{"compound": "Ce2N2H", "space_group": "P-3m1", "method": "r2SCAN", "net magnetization [μB/atom]": 0.20}
{"compound": "ZnCrPuO6", "space_group": "P-31c", "method": "r2SCAN", "net magnetization [μB/atom]": 0.44}
{"compound": "Pd(AsF6)2", "space_group": "P-1", "method": "r2SCAN+rVV10", "net magnetization [μB/atom]": 0.00}
{"compound": "MnPd5P", "space_group": "P4/mmm", "method": "r2SCAN", "net magnetization [μB/atom]": 0.66, "experiment": "saturation moment per atom 0.5714 μB (anti-CeCoIn5-type tetragonal, powder, 2 K, isothermal magnetization)"}
{"compound": "GdTiSbO6", "space_group": "P312", "method": "r2SCAN", "net magnetization [μB/atom]": 0.78}
{"compound": "KNaWBr6", "space_group": "P-31c", "method": "r2SCAN+U+rVV10", "net magnetization [μB/atom]": 0.22}
{"compound": "SrLa2YFe", "space_group": "P4/mmm", "method": "r2SCAN", "net magnetization [μB/atom]": 0.00}
{"compound": "Sc7Cu2Se2", "space_group": "Imm2", "method": "r2SCAN", "net magnetization [μB/atom]": 0.20}
{"compound": "Zr3TaZn8", "space_group": "R3m", "method": "r2SCAN", "net magnetization [μB/atom]": 0.00}
{"compound": "CsZnNpSe3", "space_group": "Cmcm", "method": "r2SCAN+rVV10", "net magnetization [μB/atom]": 0.67}
{"compound": "Sr2Rh4BiSb3", "space_group": "P-4m2", "method": "r2SCAN", "net magnetization [μB/atom]": 0.00}
{"compound": "CrSeS", "space_group": "P63mc", "method": "r2SCAN+rVV10", "net magnetization [μB/atom]": 0.00}
{"compound": "CuMg(SeO4)2", "space_group": "P21/c", "method": "r2SCAN+U", "net magnetization [μB/atom]": 0.00}
{"compound": "Ca2Ni4ZnGa3", "space_group": "P-4m2", "method": "r2SCAN", "net magnetization [μB/atom]": 0.06}
{"compound": "C2H6ClCuN7", "space_group": "P21/c", "method": "r2SCAN+rVV10", "net magnetization [μB/atom]": 0.00}
{"compound": "MnPaTiO6", "space_group": "C2/c", "method": "r2SCAN+U", "net magnetization [μB/atom]": 0.44}
{"compound": "Ni2(TeO3)Cl2", "space_group": "P21/m", "method": "r2SCAN+U+rVV10", "net magnetization [μB/atom]": 0.00}
{"compound": "Fe5Ir7", "space_group": "Cmmm", "method": "r2SCAN", "net magnetization [μB/atom]": 0.18}
{"compound": "Hf2MoIr", "space_group": "Fm-3m", "method": "r2SCAN", "net magnetization [μB/atom]": 0.05}
{"compound": "Rb2TaNiS4", "space_group": "Fddd", "method": "r2SCAN+rVV10", "net magnetization [μB/atom]": 0.12}
{"compound": "Li3IrO4", "space_group": "C2/m", "method": "r2SCAN", "net magnetization [μB/atom]": 0.00}
{"compound": "Li2CrV(P2O7)2", "space_group": "P1", "method": "r2SCAN+U", "net magnetization [μB/atom]": 0.23}
{"compound": "LaZnNiFeO6", "space_group": "Cm", "method": "r2SCAN+U", "net magnetization [μB/atom]": 0.50}
{"compound": "Ba2Sr4Bi3F2", "space_group": "I4/mmm", "method": "r2SCAN+rVV10", "net magnetization [μB/atom]": 0.06}
{"compound": "Na2CeNpBr8", "space_group": "P-1", "method": "r2SCAN+U", "net magnetization [μB/atom]": 0.42}
{"compound": "YNi4Au3O12", "space_group": "Im-3", "method": "r2SCAN+U", "net magnetization [μB/atom]": 0.20}
{"compound": "Co(BF4)2", "space_group": "C2/c", "method": "r2SCAN+U+rVV10", "net magnetization [μB/atom]": 0.27}
{"compound": "Rb3Ac2PuTe6", "space_group": "C2/m", "method": "r2SCAN+rVV10", "net magnetization [μB/atom]": 0.42}
{"compound": "Ti6In2CO", "space_group": "Fm-3m", "method": "r2SCAN", "net magnetization [μB/atom]": 0.00}
{"compound": "V2Si2O7", "space_group": "P-1", "method": "r2SCAN+U", "net magnetization [μB/atom]": 0.00}
{"compound": "Ba2Bi", "space_group": "Pnma", "method": "r2SCAN+rVV10", "net magnetization [μB/atom]": 0.33}
{"compound": "K3Bi3UTe8", "space_group": "R-3m", "method": "r2SCAN+rVV10", "net magnetization [μB/atom]": 0.00}